First-principles data

crystal & symmetry & system & functional & remark & result & lab value \\
\hline
ZnSiAs2 & R3m, #160 & at 4.5 GPa & HSE06 & - & computed bandgap 0.00 eV & ZnSiAs2 (I-42d) at ambient pressure: band gap = 1.7 eV \\
Ir2CoGa & P4/mmm, #123 & - & optB86b-vdW & not the ground state & atomic volume 13.2 Å^3/atom & - \\
moganite (SiO2) & C2/c & +3% biaxial strain in the (100) plane & r2SCAN & - & atomic volume 13.4 Å^3/atom & unstrained SiO2 (C2/c): volume = 12.67 Å³/atom (298 K, diffraction) \\
GaInAsBi & P3m1, #156 & - & r2SCAN & - & lowest q = 0 optical phonon frequency ν_opt (minus sign if imaginary) 20.47 cm⁻¹ & - \\
La6Pb3O2 & I4/mmm, #139 & - & r2SCAN & - & ΔEf -1.65 eV per atom & - \\
Zr2C & R-3m & - & mBEEF & - & average DOS within approximately ±0.2 eV of the Fermi level 0.528 states/eV per atom; average Fermi velocity 3.989 10⁵ m/s & - \\
InBiS2 & P2/c, #13 & on the lattice of AlBiS2 & PBEsol & without LO-TO splitting & highest optical phonon frequency at Γ 394 cm⁻¹ & - \\
RbHS & Cmcm, #63 & at 3 GPa & PBEsol & without LO-TO splitting & highest optical phonon frequency at Γ 2533 cm⁻¹ & - \\
Sc4ZrRh & P4/mmm, #123 & - & r2SCAN & - & average DOS within approximately ±0.2 eV of the Fermi level 1.161 states/eV per atom; direction-averaged Drude plasma frequency 2.947 eV; basal-plane Drude plasma energy ħω_p 3.333 eV; intraband plasma frequency ωp (E ∥ c) 1.959 eV; (ρλ)_avg over directions 15.54 10⁻¹⁶ Ω m²; resistivity–mean free path product in the basal plane 12.66 10⁻¹⁶ Ω m² & - \\
MgCdZnS3 & R3m & - & HSEsol & - & computed bandgap 2.82 eV & - \\
Mg3HfTi2Ir3Ga3 & Imm2, #44 & - & MACE-MPA-0+D3(BJ) (machine-learned potential) & - & atomic volume 15.1 Å^3/atom & - \\
B20 RuGe & P213, #198 & +2.25% biaxial strain in the (111) plane & PBEsol & - & atomic volume 14.5 Å^3/atom & - \\
BaPtAu4 & Cmmm, #65 & at 2 GPa & HISS & without LO-TO splitting & highest optical phonon frequency at Γ 177 cm⁻¹ & - \\
BaTaBiO6 & P312 & - & PET-MAD-S 1.6+D3(BJ) (machine-learned potential) & - & elastic stiffness coefficient c44 30.59 GPa; Poisson's ratio (Voigt–Reuss–Hill average) 0.328; longitudinal sound speed in the polycrystalline material 4.325 km/s; transverse sound velocity vt of the polycrystalline aggregate 2.189 km/s; Debye temperature (elastic) 287.4 K & - \\
ZnPb3S3Se & R3m, #160 & on the lattice of SnPb3S3Se & HSE06 & doubtful: a control may not isolate what it is meant to, or may not be quite as described & computed minimum direct band gap 1.204 eV & - \\
Hf2ZnN & P63/mmc, #194 & at 6 GPa & r2SCAN+SOC & - & computed bandgap 0.00 eV & - \\
Be2TeO & Cm, #8 & - & PBEsol & - & atomic volume 16.3 Å^3/atom & - \\
ZrSe2 & R3m, #160 & - & r2SCAN+D3(BJ) & - & calculated density 5.418 g/cc; mean nearest-neighbor separation 2.708 Å; length of lattice vector a 3.690 Å; length of lattice vector c 19.43 Å; mean bond length between the Zr site and its 6 nearest neighbours 2.709 Å & ZrSe2 (P-3m1): density = 5.47 g/cm³ \\
GaSnSb & P-3m1 & +3% uniaxial strain along [1-100] & r2SCAN & - & atomic volume 31.8 Å^3/atom & - \\
Pt3Zn5 & Cmmm, #65 & - & r2SCAN & - & length of lattice vector a 7.339 Å; cell length b 7.664 Å; length of lattice vector c 4.022 Å; calculated density 13.39 g/cc; mean nearest-neighbor separation 2.607 Å & - \\
B2 RuGa & Pm-3m & - & HLE17 & - & average DOS within approximately ±0.4 eV of the Fermi level 0.853 states/eV per atom & - \\
Ga3InAsSb2P & Pm & - & r2SCAN & - & mean bond length between the In site and its 4 nearest neighbours 2.661 Å & - \\
LuAgSSe & R-3m, #166 & +1.5% biaxial strain in the (11-20) plane & r2SCAN+D3(BJ) & - & atomic volume 22.2 Å^3/atom & - \\
In4AlN5 & Imm2 & - & HISS & - & directional harmonic mean hole mass ⟨1/mh*⟩⁻¹ 0.780 m₀ & - \\
3R-WS2 & - & - & r2SCAN+rVV10 & - & length of lattice vector a 3.172 Å; length of lattice vector c 18.71 Å; calculated density 7.576 g/cc; mean nearest-neighbor separation 2.407 Å & a = 3.158, c = 18.49 Å (3R), density = 7.73 g/cm³ (3R) \\
TiRuAl2 & F-43m, #216 & at 8 GPa & PBEsol & - & lowest q = 0 optical phonon frequency ν_opt (minus sign if imaginary) 212.4 cm⁻¹; lattice thermal conductivity (κxx + κyy + κzz)/3 at 300 K 18.93 W m⁻¹ K⁻¹; isotropic average of the lattice thermal conductivity tensor at 300 K in the absence of isotopic disorder 19.61 W m⁻¹ K⁻¹ & - \\
ordered Ta0.2Nb0.8N & Amm2, #38 & - & r2SCAN+SOC & - & ΔEf -1.34 eV per atom & - \\
La2TaVO8 & I-4m2, #119 & - & vdW-DF-cx & - & atomic volume 15.9 Å^3/atom & - \\
BaMnWO6 & P312, #149 & - & PBEsol & without LO-TO splitting & highest optical phonon frequency at Γ 782 cm⁻¹ & - \\
Mg3Sc4Ta & P4/mmm, #123 & - & PBEsol & - & average DOS within approximately ±0.2 eV of the Fermi level 1.148 states/eV per atom; G_Hill 31.31 GPa; Young's modulus (Voigt–Reuss–Hill average) 79.81 GPa; elastic stiffness coefficient c11 112.1 GPa; elastic stiffness coefficient c12 15.24 GPa; elastic stiffness coefficient c13 50.13 GPa & - \\
HfPdCu & P4/nmm & - & PBEsol & - & average DOS within approximately ±0.2 eV of the Fermi level 0.316 states/eV per atom; direction-averaged Drude plasma frequency 4.204 eV; basal-plane Drude plasma energy ħω_p 4.499 eV; intraband plasma frequency ωp (E ∥ c) 3.543 eV; (ρλ)_avg over directions 15.97 10⁻¹⁶ Ω m²; resistivity–mean free path product in the basal plane 14.08 10⁻¹⁶ Ω m² & - \\
Ta3Nb4 & I4/mmm, #139 & +0.75% biaxial strain in the (110) plane & optB86b-vdW & - & average DOS within approximately ±0.2 eV of the Fermi level 1.527 states/eV per atom & - \\